{"formula": "In4N2PAs", "sg": "Pm", "xc": "PET-OMat-S (machine-learned potential)", "heat of formation [eV atom⁻¹]": 0.10}
{"formula": "HfTaC2", "sg": "P4/mmm", "case": "under an applied pressure of 20 GPa", "xc": "LDA", "volume [Å³ per atom]": 10.7}
{"formula": "CuBiS2", "sg": "Pnma", "case": "+3.6% (001) biaxial strain", "experimental value": "unstrained CuBiS2 (Pnma): band gap = 1.65 eV (approximate value)", "xc": "HSE03", "theoretical smallest valence-to-conduction band gap at the same k-point [eV]": 1.085}
{"formula": "L12-ordered Fe3Pt", "experimental value": "ordered moment = 2.7 μB (for Fe)", "xc": "r²SCAN", "density of states within about 0.2 eV of the Fermi energy [states/eV per atom]": 0.960, "⟨vF⟩ [10⁵ m/s]": 3.063, "spin polarization near EF [%]": -79.48, "maximum site-projected spin moment [μ_B]": 3.052}
{"formula": "SiGe", "sg": "Cm", "case": "at 1 GPa", "experimental value": "Si0.5Ge0.5 (diamond-type random alloy, Fd-3m): highest zone-centre phonon = 490 cm⁻¹ (film, 300 K, Raman scattering)", "xc": "Tersoff (force field)", "remark": "without LO-TO splitting", "highest-frequency Γ mode without LO–TO splitting [cm^-1]": 519}
{"formula": "ordered Ge0.75Sn0.25", "sg": "P21/m", "xc": "r²SCAN", "shortest Sn nearest-neighbour distance [Å]": 2.586, "distance from tin to the furthest atom in its first coordination sphere [Å]": 2.723}
{"formula": "HfSi7C8", "sg": "P3m1", "case": "same cell size and shape as GeSi7C8", "xc": "LDA", "nearest-neighbor distance averaged over all atoms [Å]": 1.864, "average of the 4 shortest interatomic distances from the Hf site [Å]": 2.058}
{"formula": "GaB3N2P2", "sg": "Pmm2", "xc": "GLLB-SC", "theoretical energy band gap [eV]": 1.40}
{"formula": "GaAlN2", "sg": "P3m1", "case": "P3m1 order with 33% unlike pairs", "xc": "GGA-PBE", "heat of formation [eV atom⁻¹]": -0.94}
{"formula": "PtPd", "sg": "Imma", "xc": "PET-MAD-S 1.6 (machine-learned potential)", "relative energy E_rel (reference: R-3m ordering) [meV per atom]": 10.06}
{"formula": "YLuO3", "sg": "R32", "xc": "HSE06@PBE", "theoretical smallest valence-to-conduction band gap at the same k-point [eV]": 6.224}
{"formula": "Cs2ZrF4Br2", "sg": "P4/mmm", "case": "uniaxial [001] strain of -1%", "xc": "LDA", "electronic density of states at the Fermi level N(EF) [states/eV per atom]": 0.420}
{"formula": "ReTcB4", "sg": "C2/m", "case": "+0.75% (001) biaxial strain", "xc": "GGA-PBEsol", "lattice parameter a [Å]": 15.81, "unit-cell edge length b [Å]": 2.906, "unit-cell parameter c [Å]": 4.989, "density [g/cm^3]": 10.02, "nearest-neighbor distance averaged over all atoms [Å]": 1.952, "shortest Re nearest-neighbour distance [Å]": 2.230}
{"formula": "Ag3Cu3Al2", "sg": "Pm", "case": "same cell size and shape as Ag3Cu3Sn2", "xc": "LDA", "density of states within about 0.2 eV of the Fermi energy [states/eV per atom]": 0.326}
{"formula": "Si8C3Ge5", "sg": "Pm", "xc": "PET-OMat-S (machine-learned potential)", "volume [Å³ per atom]": 17.5}
{"formula": "ordered GaSe0.75S0.25", "sg": "P3m1", "case": "-3.6% (0001) biaxial strain", "xc": "LDA", "volume [Å³ per atom]": 21.7}
{"formula": "WO3", "sg": "Pm-3m", "experimental value": "formation enthalpy = -843 kJ/mol (ReO3 type)", "xc": "r²SCAN", "heat of formation [eV atom⁻¹]": -2.28}
{"formula": "Hf3TaSe7Te", "sg": "P3m1", "case": "uniaxial [0001] strain of +3%", "xc": "GGA-PBEsol", "density of states within about 0.4 eV of the Fermi energy [states/eV per atom]": 0.286}
{"formula": "ordered Mg0.5Zn0.5O", "sg": "R-3m", "xc": "GGA-PBE", "modulus of rigidity (Hill average) [GPa]": 76.50, "Hill-averaged Young's modulus [GPa]": 197.7, "energy per atom referenced to the orthorhombic Cmmm polymorph (form 1) [meV per atom]": 18.58}
{"formula": "MnZnS2", "sg": "Cm", "xc": "GGA-PBE", "remark": "doubtful", "directional harmonic mean hole mass ⟨1/mh*⟩⁻¹ [mₑ]": 0.901}
{"formula": "BaPbTi2S6", "sg": "P4/mmm", "xc": "GGA-PBEsol", "lattice parameter a [Å]": 4.740, "unit-cell parameter c [Å]": 9.435, "density [g/cm^3]": 4.955, "nearest-neighbor distance averaged over all atoms [Å]": 2.553}
{"formula": "Ti2CN", "sg": "P4/mmm", "case": "same cell size and shape as Zr2CN", "experimental value": "unstrained Ti2CN (alloy, Fm-3m): Poisson's ratio = 0.17 (sound velocity)", "xc": "GGA-PBE", "ρ × λ (directional average) [10⁻¹⁶ Ω m²]": 10.91, "bulk resistivity × MFP, basal plane [10⁻¹⁶ Ω m²]": 11.12, "ρλ figure of merit for c-axis transport [10⁻¹⁶ Ω m²]": 10.53, "Poisson's ratio νH in the Hill approximation": 0.109, "longitudinal sound speed in the polycrystalline material [km s⁻¹]": 6.761, "transverse elastic wave velocity in the polycrystal [km s⁻¹]": 4.479}
{"formula": "SnPN3", "sg": "Amm2", "xc": "PBE+D3(BJ)", "directional harmonic mean hole mass ⟨1/mh*⟩⁻¹ [mₑ]": 0.887}
{"formula": "Ba3Mg2Hf3Sb10", "sg": "Amm2", "xc": "PET-MAD-S 1.6 (machine-learned potential)", "volume [Å³ per atom]": 28.0}
{"formula": "DyNi4B4", "sg": "P42/nmc", "xc": "GGA-PBE", "heat of formation [eV atom⁻¹]": -0.44}
{"formula": "Ti3CN2", "sg": "Cmmm", "xc": "LDA (VWN)", "density of states within about 0.4 eV of the Fermi energy [states/eV per atom]": 0.353}
{"formula": "L12 Fe3Ga", "sg": "Pm-3m", "case": "spin-paired calculation", "xc": "GGA-PBE", "remark": "doubtful: it includes the strain energy of another functional's geometry", "E − EFM (reference started ferromagnetic) [meV per Fe atom]": 487.4}
{"formula": "YPtAl", "sg": "P-62m", "xc": "r²SCAN", "remark": "doubtful", "density of states within about 0.2 eV of the Fermi energy [states/eV per atom]": 0.632}
{"formula": "ordered Mo0.5W0.5O3", "sg": "P4mm", "case": "+3% strain along the [100] axis, no transverse cell relaxation", "xc": "PET-MAD-S 1.6 (machine-learned potential)", "strain energy per atom [meV per atom]": 11.09, "uniaxial stress (+ tensile, − compressive) [GPa]": 8.344}
{"formula": "AuBiOSe", "sg": "R3m", "xc": "GGA-PBEsol", "volume [Å³ per atom]": 19.1}
{"formula": "MnCoSb4", "sg": "P2/m", "case": "+2% strain along the [100] axis, no transverse cell relaxation", "xc": "GGA-PBEsol", "magnetization M [μB per atom]": 0.32}
{"formula": "K2NaAsCl6", "sg": "Fm-3m", "case": "under an applied pressure of 1 GPa", "xc": "r2SCAN+D3(BJ)", "electron effective mass [mₑ]": 0.54}